Computed values

* PoGa₂S₄ (I4/m), +3.6% biaxial strain in the (001) plane, other dimensions held: HSE06 calculated direct gap Eg,dir 2.738 eV
* AuCu₂Sn (I4̄m2): HSE06 (remark: doubtful) Fermi velocity averaged over the Fermi surface 10.52 10⁵ m/s
* Bi₂OS₂ (P4/nmm), +6.75% shear strain between [001] and [100]: r2SCAN+D3(BJ)+SOC calculated VBM–CBM gap 0.49 eV [measured: unstrained Bi2OS2 (tetragonal layered, CeOBiS2 type, P4/nmm): band gap 0.99 eV (powder, diffuse reflectance)]
* Ba₂NaIn (Fm3̄m): PBEsol formation energy -0.23 eV per atom
* SrCaNCl (R3m): PET-MAD-S 1.6+D3(BJ) (machine-learned potential) cell volume per atom 20.7 Å³ per atom
* CdMgSSe (R3m), +1.5% biaxial strain in the (0001) plane: PET-OMat-S+D3(BJ) (machine-learned potential) cell volume per atom 25.8 Å³ per atom
* Sb₄O₂S₂TeSe (Cm): DD-RSH-CAM calculated direct gap Eg,dir 1.290 eV
* TlInSeBr₆ (I4̄): HSE06 cell volume per atom 32.8 Å³ per atom
* Pd6CuAu2Zn3 (Cmmm): PBEsol mean density of states in a window of roughly ±0.4 eV centred on EF 0.295 states/eV per atom
* CsB₂NbO₆ (R3̄m): PBEsol calculated VBM–CBM gap 2.22 eV
* SrScAgS₃ (Cmcm), on the lattice of SrScAgSe3: r2SCAN lowest zone-centre optic mode frequency (negative when imaginary) -85.15 cm-1, ⟨ε∞⟩ 6.233, n_avg (long-wavelength limit, mean over directions) 2.497
* ZrAlGa₂ (P4/mmm), on the lattice of ZrZnGa2: PBEsol mean density of states in a window of roughly ±0.2 eV centred on EF 0.436 states/eV per atom, Fermi velocity averaged over the Fermi surface 7.199 10⁵ m/s
* MgSO4 (I41/amd): PET-OMat-S (machine-learned potential) direction-averaged lattice contribution to the thermal conductivity at 300 K 2.526 W/mK, lattice thermal conductivity perpendicular to the c axis at 300 K 2.242 W/mK, c-axis lattice thermal conductivity at 300 K 3.095 W/mK, isotopically pure lattice thermal conductivity κ_pure at 300 K, averaged over x, y and z 2.546 W/mK
* K₅AuO₂Se (P4/mmm): HSE03+SOC θD^el 210.4 K
* SrTe₂ (C2/c): r2SCAN cell volume per atom 37.2 Å³ per atom
* Ga2Si2S3O3 (P1): HSE06 calculated direct gap Eg,dir 3.202 eV
* Co5Al4Ge (P4/mmm), +1% uniaxial strain along [001]: r2SCAN+rVV10 magnetic moment per atom 0.17 Bohr magnetons per atom
* InAlPAs (R3m), at 3 GPa: TPSSh calculated VBM–CBM gap 1.99 eV
* Y₃In (P4/mmm): LDA formation energy -0.29 eV per atom
* Cs₃AuCl₂ (I4/mmm): r2SCAN reciprocal of the direction-averaged inverse hole effective mass 0.797 mₑ
* As₄S₃O (P1): rVV10 K0 25 GPa
* CdSiF₆ (Fm3̄m): SevenNet-0 (machine-learned potential) (remark: without LO-TO splitting) top zone-centre optical mode 674 cm-1
* HfNbGe₂ (Imm2): PBEsol cell volume per atom 18.8 Å³ per atom
* La₄SnSe₃ (I4/mmm), +0.8% uniaxial strain along [100]: r2SCAN lowest zone-centre optic mode frequency (negative when imaginary) 67.35 cm-1
* ZrSi₂O₆ (C2/m): r2SCAN (remark: without LO-TO splitting) top zone-centre optical mode 943 cm-1
* CdGeN₂ (I4̄2d): PBEsol formation energy -0.09 eV per atom
* Zr₂SSe₂Te (Pm), +0.8% uniaxial strain along [001]: HSE12 calculated direct gap Eg,dir 0.816 eV
* L12 AgCu₃ (Pm3̄m): optB88-vdW (remark: without LO-TO splitting) top zone-centre optical mode 208 cm-1
* In₄B₂As₃Sb₃ (P3m1): PBEsol (remark: without LO-TO splitting) top zone-centre optical mode 606 cm-1
* FrRbNa₂OBr₂ (I4mm): r2SCAN (remark: doubtful) reciprocal of the direction-averaged inverse hole effective mass 2.260 mₑ
* KScSe₂ (R3̄m): PBEsol static εr 15.1
* RhAl7 (P4/mmm): PET-OMat-S (machine-learned potential) G_Hill 31.05 GPa, Hill-averaged Young's modulus 81.08 GPa, C11 146.5 GPa, C12 76.94 GPa, C13 34.72 GPa, C33 84.04 GPa